Calculations on Cu₂BaGeS₄ in I222, orthorhombic with r²SCAN+rVV10 yield a density of 4.32 g/cc, an energy above the convex hull of competing phases of 46 meV/atom and an E_coh of 4.29 eV atom⁻¹. Experimentally, Cu2BaGeS4 (trigonal) has a density of 4.32 g/cm³ (experimental density). With HSE06, we obtain for MnCl₂ in Pnnm, orthorhombic a formation energy of -1.60 eV atom⁻¹. When MnCl2 (hexagonal, R-3m) is measured, the formation enthalpy is -481.3 kJ/mol, or -1.663 eV/atom. With r²SCAN, we obtain for In₂BiRbO₆ in R3̄, rhombohedral an incompressibility of 49 GPa. With HSE06, we obtain for Cs2CuPdBr5 in P4/mmm a calculated band gap of 0.68 eV. With r²SCAN, we obtain for Co3O4 in Imma a maximum magnetic moment on an individual atom of 2.30 μB, a volume magnetization μ0M of 0.00 T and an energy of the lowest non-ferromagnetic order relative to the ferromagnetic state of -16 meV per magnetic atom. In experiments on Co3O4 (spinel, Fd-3m), the ordered moment is 3.26 μB (for Co, 4.2 K, Co2+ on tetrahedral A sites). With r²SCAN, we obtain for VAg₃O₄ in P1̄, triclinic (spin polarization neglected) a cell volume per atom of 14.2 A^3/atom. As measured, VAg3O4 (C2/c) has a volume of 14.58 Å³/atom (100 K, diffraction). With HSE06, we obtain for Y₄La₂Se₁₁ in Pm, monoclinic a calculated minimum direct energy gap of 1.24 eV. With DD-r²SCANH with spin-orbit coupling, we obtain for CsAu3Se2 in P-3m1 a DD-r2SCANH minimum direct gap minus fundamental gap of 0.13 eV. With HSE06, we obtain for SnZnCs₂ in I4/m, tetragonal a calculated minimum direct energy gap of 0.20 eV. With r²SCAN+rVV10, we obtain for Cr2O4(IO3) in P1 a density of 3.87 g/cc, an energy above the convex hull of competing phases of 31 meV/atom and an E_coh of 4.31 eV atom⁻¹. Calculations on BiLi₃O₄ in C2/m, monoclinic with r²SCAN yield a formation energy of -1.65 eV atom⁻¹. With HSE06, we obtain for MgBa₂F₆ in Fm3̄m, cubic a calculated band gap of 8.72 eV. Calculations on TlCdICl2 in C2/c with HSE06 yield a calculated minimum direct energy gap of 2.82 eV. With HSE06, we obtain for Bi₃O₄I in P4/mmm, tetragonal a calculated band gap of 2.25 eV. With the free ion's multiplets, we obtain for Eu₃LiN₂ in R3̄m, rhombohedral a 300 K effective moment of the f-block ion in the free-ion limit of 3.1 μB. Calculations on TcNbSrKO₆ in F4̄3m, cubic with r²SCAN+rVV10 yield a volume magnetization μ0M of 0.00 T and an energy of the lowest non-ferromagnetic order relative to the ferromagnetic state of -156.4 meV per magnetic atom. Calculations on ErO(OH) in P21/m with r²SCAN (remark: 4f levels left out) yield a calculated band gap of 4.72 eV. With r²SCAN+rVV10, we obtain for PbSeO₃ in P2₁/m, monoclinic an elastic shear modulus of 22 GPa and a Young's modulus of 59 GPa. With r²SCAN, we obtain for CrNa₃S₄ in I4̄3m, cubic a total magnetic moment per atom of 0.12 μB/atom. With r²SCAN, we obtain for orthorhombic perovskite HfBaS₃ a total magnetic moment per atom of 0.00 μB/atom. With r²SCAN, we obtain for the GaTa₂C(011̄5) surface in R3m, rhombohedral an E_surf of 2.21 J m-2. With HSE06+D3, we obtain for Al₂ZnSiSb₄ in I4̄2m, tetragonal a calculated band gap of 1.31 eV. Calculations on Ca3NiO4 in Pm-3m with PBE yield a calculated band gap of 0.81 eV. With r²SCAN, we obtain for SnSb2 in P-3m1 an elastic shear modulus of 28 GPa and a Young's modulus of 72 GPa. With r²SCAN, we obtain for perovskite MoNaO₃ (remark: the magnetic order is undecided) a total magnetic moment per atom of 0.03 μB/atom. Calculations on Mg6Co7 in R-3m with PBE yield a calculated band gap of 0.00 eV. With r²SCAN, for its lowest face, we obtain for CsFeC₂O₆ in R3̄, rhombohedral a γs of 0.31 J m-2 and an ionization potential of the surface of 6.08 eV. Calculations on CsTiF4 in P4/nmm with r²SCAN yield a maximum magnetic moment on an individual atom of 0.68 μB, a volume magnetization μ0M of 0.00 T and an energy of the lowest non-ferromagnetic order relative to the ferromagnetic state of -26 meV per magnetic atom. With r²SCAN+rVV10, we obtain for HgAgCs₂Cl₆ in P4₂/mnm, tetragonal a current spin polarization P (maximized over direction) of 0.0 %, a maximum altermagnetic spin splitting of 0.00 eV and a mean altermagnetic spin-splitting energy ⟨ΔE⟩ of 0.000 eV. Calculations on Cs2LiAcBr6 in Fm-3m with r²SCAN+rVV10 (remark: without LO-TO splitting) yield a highest optical phonon frequency at Γ of 227 cm-1. With rev-vdW-DF2, we obtain for PbGeBr₆ in R3̄, rhombohedral a calculated band gap of 0.95 eV. With r²SCAN, we obtain for VRh3Ir4 in P4/mmm a density of 16.95 g/cc, an energy above the convex hull of competing phases of 34 meV/atom, an E_coh of 6.44 eV atom⁻¹ and a N(EF) of 0.89 per eV per atom.